Calculated properties

Hf2GaSb3 (P-4m2), (112)-oriented surface by r2SCAN+rVV10 → γ_surf 1.29 J/m2
Ti6Co7Ga16 (I4/mmm) by r²SCAN → atomic volume 13.8 Å³/atom
SrIr2Ga3 (P6/mmm) by r²SCAN → incompressibility 121 GPa
Zr5Sn3Si (P6_3/mcm) by r²SCAN → incompressibility 117 GPa
Zn2FeAlTi2(PO4)6 (R3) by r2SCAN+U → theoretical density 3.43 g/cm^3, formation energy ΔEcp relative to the most competing phases 7 meV/atom
CoGaSn (F-43m) by r²SCAN → incompressibility 121 GPa
PbAs2O6 (P-31m) by an optimally tuned hybrid (PBE-based, with a spin-orbit correction) → computed band gap indirectness (E_dir − Eg) from the optimally tuned hybrid 0.37 eV
CoPd3 (Pm-3m), (111) surface by r²SCAN → work function φ 4.93 eV
MgZr2O5 (Cmcm) by r2SCAN, quasi-harmonic to first order → αc (300 K, r²SCAN) 8.5 ppm/°C
sanmartinite (ZnWO4) by r2SCAN, from the elastic constants → vL (polycrystal) 5.48 km/s, transverse elastic wave velocity vt of the polycrystalline material 2.67 km/s, Debye characteristic temperature from elastic data 398 K
cubic perovskite BaSnO3 by r2SCAN+rVV10 → incompressibility 164 GPa [experiment: bulk modulus 145.8 GPa (polycrystal, 95% dense, ultrasonic pulse-echo)]
TcPt8 (I4/mmm) by r²SCAN → heat of formation -0.08 eV/atom
Ca4Au3Bi (I4/mmm) by r2SCAN+rVV10 → total magnetic moment per atom 0.00 Bohr magnetons per atom
Sc4Co3Pt (Pmmm) by r²SCAN → largest local moment 1.31 μB, spontaneous magnetization 0.10 T, abs(P(EF)) 44 %, min(E_non-FM) − EFM 32 meV per magnetic atom
calcite-type InBO3 (R-3c), (10-14) surface by r2SCAN+rVV10 → semi-local DFT electron affinity (EA) 4.04 eV, semilocal ionisation potential IP = E_vac − EV 7.67 eV
Sc2CuSi3 (Fmmm) by r²SCAN → incompressibility 112 GPa
InTeS (P21/c) by r2SCAN+rVV10 → incompressibility 37 GPa
Nd3BiO6 (Ia-3) by r²SCAN → heat of formation -3.03 eV/atom
1T-VS2, (0001)-oriented surface by r2SCAN+rVV10 → γ_surf 0.20 J/m2
NaInS2 (R-3m) by HSE06+D3 → computed bandgap 2.88 eV [experiment: band gap 2.3 eV]
CuSb2As (P4mm) by r²SCAN → theoretical density 7.15 g/cm^3, formation energy ΔEcp relative to the most competing phases 188 meV/atom, cohesive energy 2.78 eV/atom, DOS at EF 0.40 per eV per atom
YAlC (Cmcm) by r²SCAN → shear modulus of elasticity 74 GPa, Young's modulus E 181 GPa
SnWO4 (Pnna) by HSE06 → computed minimum vertical gap between the valence and conduction bands 2.41 eV, bandgap calculated with spin–orbit coupling (SOC) 2.31 eV, theoretical density 7.31 g/cm^3, formation energy ΔEcp relative to the most competing phases 11 meV/atom [experiment: band gap 1.7 eV (α, approximate); SnWO4 (β, P213): band gap 2.7 eV (approximate)]
Sc2ZrBC3 (P4/mmm), spin polarization neglected by r²SCAN → theoretical density 4.43 g/cm^3, cohesive energy 6.90 eV/atom, DOS at EF 0.275 per eV per atom
Nd8Cr7SbO24 (P-1) by r2SCAN+U → atomic volume 12.1 Å³/atom
V3MoO6 (R-3) by r2SCAN+U → atomic volume 11.0 Å³/atom
Sc2Pt (Pnma), (210)-oriented surface by r²SCAN → work function φ 3.73 eV
CdSiN2 (Pna21), neutral Si vacancy, Si-rich by r²SCAN → defect formation enthalpy ΔHf 10.12 eV
MnNb2Te6 (C2/m) by r²SCAN → theoretical density 6.67 g/cm^3, formation energy ΔEcp relative to the most competing phases 42 meV/atom, cohesive energy 3.77 eV/atom, DOS at EF 0.49 per eV per atom
NiSiO3 (C2/c), neutral O vacancy by r²SCAN → change in total supercell magnetisation on introducing a vacancy 0.00 μB
Co8Al (I4/mmm) by r²SCAN → theoretical density 8.31 g/cm^3, cohesive energy 4.65 eV/atom, DOS at EF 0.58 per eV per atom
PdInSb (P4_2/mmc) by r²SCAN → incompressibility 89 GPa